crystal  symmetry  system  experimental value  theory  theoretical energy band gap [eV]
orthorhombic InGaB2As4  Amm2  -  -  r2SCAN  0.26
rhombohedral InS (indium monosulfide)  R-3m  +1.5% shear strain between [11-20] and [0001]  unstrained InS (Pnnm): band gap = 1.9 eV (single crystal, 300 K, optical measurements)  r²SCANh  1.81